Calculated properties

[r2SCAN] Th2O2Se in P-3m1: average volume per atom = 19.8 A^3/atom
[HSE06] LaAl(BO3)2 in R32: formation enthalpy = -2.96 eV atom⁻¹
[r2SCAN+U+rVV10] WMoCl6 in R32: D_calc = 4.18 g/cm^3, E_hull (compound itself excluded from the hull) = 41 meV/atom
[r2SCAN] Hf-Be compound HfBe2 in I41/amd: D_calc = 8.31 g/cm^3, E_hull (compound itself excluded from the hull) = 57 meV/atom, cohesive energy E_c = 4.80 eV atom⁻¹, DOS at the Fermi level = 0.60 per eV per atom [measured: HfBe2 (P6/mmm): density = 8.322 g/cm³ (X-ray density)]
[r2SCAN] 4H-SrMnO3: average volume per atom = 11.6 A^3/atom [measured: volume = 11.64 Å³/atom (diffraction)]
[r2SCAN] zirconium osmium boride (ZrOsB) in Pmma: B_0 = 257 GPa
[HSE06] SrAgSF in P4/nmm: average volume per atom = 19.0 A^3/atom
[r2SCAN] La-Lu-Ir-Au compound La2Lu2IrAu3 in Pm: shear modulus G = 21 GPa, E = 58 GPa